Simulation summary

- hafnium silicate [Pmn2₁], (100) surface plane, 6.0 Å slab: HSE06@PBE theoretical electronic band gap 5.82 eV [lab value: bulk HfSiO4 (amorphous): band gap 6.0 eV]
- RbInTe₂ [I4/mcm], (101) surface plane, 5.6 Å slab: HSE06@PBE theoretical electronic band gap 2.60 eV
- ilmenite potassium metaantimonate: WC theoretical electronic band gap 2.98 eV
- ordered Al₀.₇₅In₀.₂₅Sb [P-43m]: WC theoretical electronic band gap 0.79 eV
- CdH₂O₂ [P-3m1], sheet, 2 layers thick: r2SCAN+rVV10 theoretical electronic band gap 2.54 eV [lab value: CdH2O2 (P-3m1): band gap 4.45 eV (nanostructure, 40 nm, optical absorption)]
- ordered InTe₀.₅Se₀.₅ [Cm], sheet, 2 layers thick: PBE+D3 theoretical electronic band gap 0.88 eV
- InGaAlAs₃ [Imm2]: PBE theoretical electronic band gap 0.51 eV
- AlInGa2As4 [P-42m]: HSE06@PBE theoretical electronic band gap 1.16 eV
- sodium hexafluorophosphate [Fm-3m], (001) surface plane, 11.7 Å slab: PBEsol theoretical electronic band gap 7.14 eV
- wurtzite InN [P63mc], (10-10) surface, 6.2 Å film: PBE theoretical electronic band gap 0.64 eV [lab value: bulk InN (wurtzite, P63mc): band gap 0.7 eV (298 K, approximate)]
- GaAlO₃ [Cm]: HSE06@PBE theoretical electronic band gap 4.69 eV [lab value: GaAlO3 (alloy, R-3c): band gap 6.45 eV (film, XPS energy-loss onset)]
- fluorite cadmium fluoride [Fm-3m]: PBE theoretical electronic band gap 3.05 eV [lab value: band gap 7.8 eV (an indirect gap, at an unstated temperature)]
- alpha-tellurium dioxide, (001) surface plane, 11.2 Å slab: PBEsol theoretical electronic band gap 3.02 eV [lab value: bulk TeO2 (α, P41212): optical gap 3.75 eV]
- Sn2GeN4 [I-42d]: HSE06@PBE theoretical electronic band gap 1.74 eV
- ordered Sn₀.₅Si₀.₅O₂ [I-4], (100) surface plane, 5.3 Å slab: HSE06 theoretical electronic band gap 4.19 eV
- CdAs [Pbca], (010) surface plane, 7.8 Å slab: HSE06@PBE theoretical electronic band gap 1.24 eV